Calculations on GaAgTe$_{2}$ in I-42d with HSEsol yield a calculated largest spacing between adjacent energy levels near the Fermi level of 1.124 eV and a calculated HOMO-LUMO energy gap ΔE$_{HL}$ of 1.124 eV. Experimentally, it has a band gap of 1.32 eV.